At the PET-OMAD-S (machine-learned potential) level, cubic ZrCu2Zn in Fm-3m shows a longitudinal sound velocity vl (polycrystalline) of 4.585 km s⁻¹, a vt (polycrystal) of 2.033 km s⁻¹ and a Debye temperature from elastic constants of 281.1 K.
According to PBEsol, rhombohedral potassium niobate in R3m (uniaxial strain ε = -0.5% along [0001]) has a lowest Γ-point phonon frequency excluding acoustic modes (imaginary reported as negative) of 178.2 cm^-1, a directionally averaged lattice thermal conductivity κL at 300 K of 8.240 W/m-K, a κL (⊥ c, 300 K) of 8.378 W/m-K, a lattice thermal conductivity in the c direction at 300 K of 7.965 W/m-K and an average lattice thermal conductivity of the isotopically pure crystal at 300 K of 8.289 W/m-K. Experimentally, unstrained KNbO3 (orthorhombic, Amm2) has a thermal conductivity of 4 W/(m K).
At the r2SCAN level, VSe in P63/mmc (remark: not the ground state) shows an average DOS within approximately ±0.2 eV of the Fermi level of 0.088 states/eV per atom, a spin polarization around the Fermi energy of 29.53 % and a maximum spin magnetic moment on a single atom of 2.582 μ_B.
At the r2SCAN level, cubic cesium cadmium chloride (external pressure of 1 GPa) shows a cell parameter a of 5.214 Å, a ρ_calc of 4.119 g/cm³, an average nearest-neighbour interatomic distance of 2.823 Å, a d_min(Cl–first shell) of 2.607 Å, a first-shell Cl bond distance (max.) of 2.607 Å and a volumetric strain of -2.560 %. In experiments on CsCdCl3 (P63/mmc) at ambient pressure, the density is 3.96 g/cm³ (single crystal, measured density). In experiments on CsCdCl3 (Pm-3m) at ambient pressure, a = 5.2 Å (diffraction).
At the GLLB-SC level, tetragonal ordered Ga0.75Al0.25P in I-42m (lattice fixed to that of Ga3AlAs4) shows a directionally averaged hole effective mass (harmonic mean) of 0.240 m_e.
According to PET-MAD-S 1.6 (machine-learned potential), zincblende indium phosphide in F-43m (external pressure of 6 GPa) has a directionally averaged lattice thermal conductivity κL at 300 K of 51.97 W/m-K and an average lattice thermal conductivity of the isotopically pure crystal at 300 K of 52.46 W/m-K. Experimentally, InP (F-43m) at ambient pressure has a thermal conductivity of 68 W/(m K) (300 K, handbook value).
According to rSCAN, Li2PtAl in F-43m has an atomic volume of 13.7 A^3/atom. Measurements on it find a volume of 13.47 Å³/atom (diffraction).
At the PBEsol level, rhombohedral GaBAs2 in R3m (uniaxial strain ε = -1.5% along [0001]) shows a total energy per atom referenced to zero strain of 2.791 meV per atom and a uniaxial stress (+ tensile, − compressive) of -3.188 GPa.